When the Ag-In-Sn compound AgInSn2 (space group C2/m) is calculated with PBE, the unit-cell parameter a is 12.46 angstrom, the b lattice parameter is 3.262 angstrom, the c is 5.529 angstrom, the crystallographic density Dx is 7.498 g/cm^3, the mean distance to the closest neighbouring atom is 3.055 angstrom and the lattice angle β of the conventional cell is 114.9 deg.
We ran PBEsol on β-trisilicon tetranitride (pressurized to 5 GPa) and found that its unit-cell parameter a is 7.575 angstrom, its c is 2.894 angstrom, its crystallographic density Dx is 3.240 g/cm^3, its mean distance to the closest neighbouring atom is 1.726 angstrom, its minimum distance from N to its nearest neighbors is 1.723 angstrom and its maximum first-shell bond length around nitrogen is 1.731 angstrom. When Si3N4 (P63/m) at ambient pressure is measured, a = 7.607, c = 2.911 Å. When Si3N4 (β, P63/m) at ambient pressure is measured, the density is 3.1 g/cm³ (ceramic, hot-pressed).
When In2GaAl2P5 (indium gallium aluminum phosphide) (space group Cm) ((100) biaxial strain, ε = +2.25%) is calculated with PBEsol, the unit-cell parameter a is 13.17 angstrom, the b lattice parameter is 4.062 angstrom, the c is 9.967 angstrom, the crystallographic density Dx is 3.690 g/cm^3, the mean distance to the closest neighbouring atom is 2.416 angstrom and the minimum distance from In to its nearest neighbors is 2.537 angstrom.
When Si6C5Ge (space group P3m1) is calculated with r²SCAN+rVV10, the unit-cell parameter a is 3.049 angstrom, the c is 18.27 angstrom, the crystallographic density Dx is 3.401 g/cm^3 and the mean distance to the closest neighbouring atom is 1.924 angstrom.